| Crystal | Symmetry | Method | Result | experiment |
|---|---|---|---|---|
| face-centered cubic Pb | - | r2SCAN, at 300 K with vibrations | cell volume per atom 32.1 Å^3/atom | volume = 30.32 Å³/atom (diffraction) |
| Al2Co3Si3O12 garnet | - | vdW-DF-cx | isotropic shear modulus 87.5 GPa; orientation-averaged Young's modulus 226 GPa; isotropic Poisson's ratio 0.289; c11 300 GPa; c12 118 GPa; c13 118 GPa | - |
| AlB2-type TiB2 | P6/mmm | MACE-MPA-0 (a learned potential that was trained on PBE), at its own relaxed structure and not DFT's | heat of formation -1.06 eV atom⁻¹ | formation enthalpy = -315.9 kJ/mol (hexagonal, 298 K) |
| NaCl-type HoN | - | PBEsol | unit-cell parameter a 4.821 Å | a = 4.874 Å (NaCl type) |